Computed values

FeCo5In2N2 (I4/mmm, #139)
functional: r²SCAN
largest atomic moment: 2.23 μB
magnetisation: 0.78 T
size of the spin polarisation at Fermi level: 26 %
lead of parallel spins over the best other order: 53 meV per magnetic atom

CuGeO3 (Cc, #9)
functional: r2SCAN+U
volume: 9.5 Å³ per atom
measured: CuGeO3 (Pmma): volume = 11.95 Å³/atom (diffraction)

LiPbNdIrO6 (P21, #4)
functional: r²SCAN
formation energy: -1.80 eV per atom

TaNbO5 (Pmc21)
functional: r2SCAN+rVV10
density: 6.85 g/cm³
energy above competing phases: 33 meV/atom
cohesive energy: 7.16 eV/atom

Ti2NbMo (Imm2, #44)
functional: r2SCAN with the coupling to phonons
Sommerfeld coefficient γ in r2SCAN: 26.66 mJ/(mol K²)

NaCdInSb2 (P2/m)
functional: r2SCAN+rVV10
bulk modulus: 30 GPa

CuFeGaGeO6 (Cm)
functional: r2SCAN+U+rVV10
formation energy: -1.61 eV per atom

La2YRhO6 (C2/c, #15)
functional: PET-MAD, harmonic, on a structure that the potential relaxed and DFT didn't
lowest optical phonon at Γ (negative if imaginary) by a learned potential: 75 cm⁻¹
highest phonon at Γ without the LO shift by a learned potential: 586 cm⁻¹
lowest phonon among the waves that double the cell (negative if imaginary) by a learned potential: 50 cm⁻¹
most imaginary phonon (negative, or 0 if there is none) by a learned potential: 0 cm⁻¹
top of the phonon spectrum by a learned potential: 609 cm⁻¹
mean phonon frequency by a learned potential: 293 cm⁻¹

Zn3Ti2N4 (R3m, #160)
functional: r²SCAN
volume: 12.1 Å³ per atom

CsBi11Fe12MoO38 (Imm2, #44)
functional: HSE06
calculated band gap: 2.50 eV

Ba4ZnScOsMoO12 (Pmmn, #59)
functional: r2SCAN+U+rVV10
density: 7.08 g/cm³
energy above competing phases: 6 meV/atom

Th5Pt4Cd (Pmmm, #47)
functional: the RPA on the bulk modulus (on r2SCAN's orbitals)
bulk modulus by the RPA: 95 GPa

Ba2HfReN5 (Pnma)
functional: r²SCAN
formation energy: -1.20 eV per atom

NiIr (R-3m, #166)
functional: r²SCAN
mass that the first step takes up as S: 8.5 %

MnCoIrSi (F-43m), (211) surface
functional: r²SCAN
surface energy: 2.39 J/m²

VCrH4 (P4/mmm), no spin
functional: r²SCAN
density: 5.07 g/cm³
cohesive energy: 2.96 eV/atom
states at Fermi level: 0.457 per eV per atom